Q: What does r2SCAN+D3(BJ) give for B substituting for Se (site 1 of 2) in GaSe (P-6m2) (1 in 16)?
A: The largest local magnetic moment (spin contribution) is 0.066 μ_B.

Q: What does DFT (PBEsol) give for a Ni-on-Co substitution (NiCo) in Ti₃CoZn₂ (P4/mmm, tetragonal) (1 in every 4 substituted) (remark: doubtful: two programs disagree under PBEsol)?
A: The largest local magnetic moment (spin contribution) is 0.073 μ_B.

Q: What does HISS give for the (001) surface of LaCoO3 (Pnma) (10.8 Å film)?
A: The largest local magnetic moment (spin contribution) is 1.898 μ_B.

Q: What does r2SCAN+rVV10 give for glaserite-type Rb₃NaRu₂O₈?
A: The largest local magnetic moment (spin contribution) is 0.903 μ_B.

Task: estimate the r2SCAN meta-GGA result for Cd substituting for Mn in BaMnFeAs2 (I-4m2) (1 in 5).
Answer: largest local magnetic moment (spin contribution) 3.888 μ_B

Q: What does EV93 give for the (001) surface of NiTi2O5 (Cmcm) (14.8 Å film)?
A: The largest local magnetic moment (spin contribution) is 1.591 μ_B.

Q: What does DFT (PBEsol) give for a N-on-O substitution (NO) (site 5 of 7) in BaH₂SiP₄O₁₄ (P1̄, triclinic) (N doping level: 3.57%) (remark: doubtful: the result may have an error that comes from the set-up or the analysis)?
A: The largest local magnetic moment (spin contribution) is 0.286 μ_B.

Q: What does DFT (PBEsol) give for K₂NaCrH₆(110) surface (Fm3̄m, cubic) (11.4-Å-thick slab)?
A: The largest local magnetic moment (spin contribution) is 2.871 μ_B.

Q: What does r2SCAN meta-GGA give for CsCrTe₂ (R3̄m, rhombohedral)?
A: The largest local magnetic moment (spin contribution) is 3.418 μ_B.

Q: What does DFT (PBEsol) give for LiTbSe₂ (R3̄m, rhombohedral)?
A: The largest local magnetic moment (spin contribution) is 5.859 μ_B.

Q: What does HSE12 give for CrSbS₃(001) surface (Pnma, orthorhombic) (18.8-Å-thick slab)?
A: The largest local magnetic moment (spin contribution) is 3.033 μ_B.

Q: What does HSE06 hybrid DFT give for Na₂Fe₂OSe₂ (I4/mmm, tetragonal)?
A: The largest local magnetic moment (spin contribution) is 3.569 μ_B.
Experiment gives it an ordered moment of 3 μB (powder, for Fe, 57Fe Mössbauer hyperfine field extrapolated to 0 K).

Task: estimate the HSE06 hybrid DFT result for a Mo-on-Ta substitution (MoTa) in Ca₂Ta₂O₇ (C2/m, monoclinic) (1 in every 6 substituted) (remark: doubtful: two programs disagree under PBEsol).
Answer: largest local magnetic moment (spin contribution) 0.518 μ_B

Q: What does DFT (PBEsol) give for the (110) surface of Sc4CoCu3 (P4/mmm) (8.9 Å film)?
A: The largest local magnetic moment (spin contribution) is 0.000 μ_B.

Q: What does r2SCAN meta-GGA give for the (100) surface of Rb2NiBr5 (I4mm) (14.9 Å film)?
A: The largest local magnetic moment (spin contribution) is 0.940 μ_B.

Q: What does PBEsol+U give for Ti substituting for Nb in LiSc2NbO6 (R3) (1 in 4) (remark: doubtful: differences from other cells or methods may come from unequal k-meshes, smearings or other settings)?
A: The largest local magnetic moment (spin contribution) is 0.239 μ_B.